Crystal; Symmetry; Case; Method; Result; measured
La3SiZn2; Cmmm, orthorhombic; -; PBEsol; "ρ_calc 6.415 g/cm³; mean nearest-neighbor separation 3.127 Å; unit-cell parameter a 5.208 Å; lattice parameter b 15.79 Å; c 3.623 Å; Si-site bond length averaged over the 8 nearest neighbours 3.137 Å"; -
ordered Ga0.75Al0.25P0.75Sb0.25; R3m, rhombohedral; -; r²SCAN; "ρ_calc 4.182 g/cm³; mean nearest-neighbor separation 2.394 Å; unit-cell parameter a 3.978 Å; c 39.19 Å; Sb-site bond length averaged over the 4 nearest neighbours 2.570 Å"; -
Al4LaY; F-43m, cubic; -; r²SCAN; "ρ_calc 4.351 g/cm³; mean nearest-neighbor separation 2.992 Å; unit-cell parameter a 8.003 Å; Al-site bond length averaged over the 6 nearest neighbours 2.829 Å"; -
Sn3S4Se2; P3m1; -; r²SCAN+rVV10; "ρ_calc 4.907 g/cm³; mean nearest-neighbor separation 2.610 Å; unit-cell parameter a 3.716 Å; c 18.18 Å; Sn-site bond length averaged over the 6 nearest neighbours 2.619 Å"; -
AuBaO2; C2/m, monoclinic; -; r²SCAN; "ρ_calc 8.424 g/cm³; mean nearest-neighbor separation 2.193 Å; unit-cell parameter a 7.335 Å; lattice parameter b 10.18 Å; c 3.868 Å; cell angle beta (conventional cell) 90.20 °"; -
ordered In0.5Ga0.5P; P-4m2, tetragonal; 4 + 4 superlattice; r²SCAN; "ρ_calc 4.467 g/cm³; mean nearest-neighbor separation 2.451 Å; unit-cell parameter a 4.004 Å; c 22.86 Å; average distance from In to its 4 nearest neighbors 2.528 Å; average distance from Ga to its 4 nearest neighbors 2.395 Å"; -
CsGdS2; P63/mmc, hexagonal; -; PBEsol; "ρ_calc 5.162 g/cm³; mean nearest-neighbor separation 2.936 Å; unit-cell parameter a 4.079 Å; c 15.82 Å; Gd-site bond length averaged over the 6 nearest neighbours 2.772 Å"; a = 4.111 Å
K2YCoO4; Pm; -; HSE06; "ρ_calc 4.012 g/cm³; mean nearest-neighbor separation 2.089 Å; unit-cell parameter a 3.453 Å; lattice parameter b 5.558 Å; c 6.270 Å; cell angle beta (conventional cell) 93.81 °"; -
ordered Mo0.5W0.5O2Cl2; Pm, monoclinic; -; r²SCAN+rVV10; "ρ_calc 3.407 g/cm³; mean nearest-neighbor separation 1.960 Å; unit-cell parameter a 3.888 Å; lattice parameter b 7.936 Å; c 7.672 Å; cell angle beta (conventional cell) 90.07 °"; -
Cd2Ge; Fm-3m; -; r²SCAN; "ρ_calc 7.094 g/cm³; mean nearest-neighbor separation 2.828 Å; unit-cell parameter a 6.530 Å; Cd-site bond length averaged over the 4 nearest neighbours 2.828 Å"; -
CHfLa; Pmmn, orthorhombic; -; r²SCAN; "ρ_calc 8.301 g/cm³; mean nearest-neighbor separation 2.374 Å; unit-cell parameter a 3.503 Å; lattice parameter b 4.607 Å; c 8.166 Å; Hf-site bond length averaged over the 4 nearest neighbours 2.286 Å"; -
CaCd2ZnO4; Imma; -; r²SCAN; "ρ_calc 6.611 g/cm³; mean nearest-neighbor separation 2.251 Å; unit-cell parameter a 6.439 Å; lattice parameter b 6.605 Å; c 9.313 Å; Ca-site bond length averaged over the 6 nearest neighbours 2.315 Å"; -
Mg2S2SeTe3Zn4; C2, monoclinic; -; r²SCAN; "ρ_calc 4.513 g/cm³; mean nearest-neighbor separation 2.491 Å; unit-cell parameter a 5.917 Å; lattice parameter b 17.58 Å; c 5.915 Å; cell angle beta (conventional cell) 90.39 °"; -
Al3BN4; P-43m; +0.5% biaxial strain in the (110) plane; r²SCAN; "ρ_calc 3.305 g/cm³; mean nearest-neighbor separation 1.742 Å; d_min(B–first shell) 1.658 Å; d_max from B to its first coordination shell 1.668 Å; strain component in the direction normal to (110) -0.231 %"; -
MgSnZr2; P4/mmm, tetragonal; -; r²SCAN; "ρ_calc 6.216 g/cm³; mean nearest-neighbor separation 3.095 Å; unit-cell parameter a 4.377 Å; c 4.538 Å; Zr-site bond length averaged over the 12 nearest neighbours 3.133 Å"; -
ZrSnO4; I41md; -; HSE06; "ρ_calc 6.102 g/cm³; mean nearest-neighbor separation 2.067 Å; unit-cell parameter a 6.795 Å; c 6.457 Å; Sn-site bond length averaged over the 6 nearest neighbours 2.070 Å"; -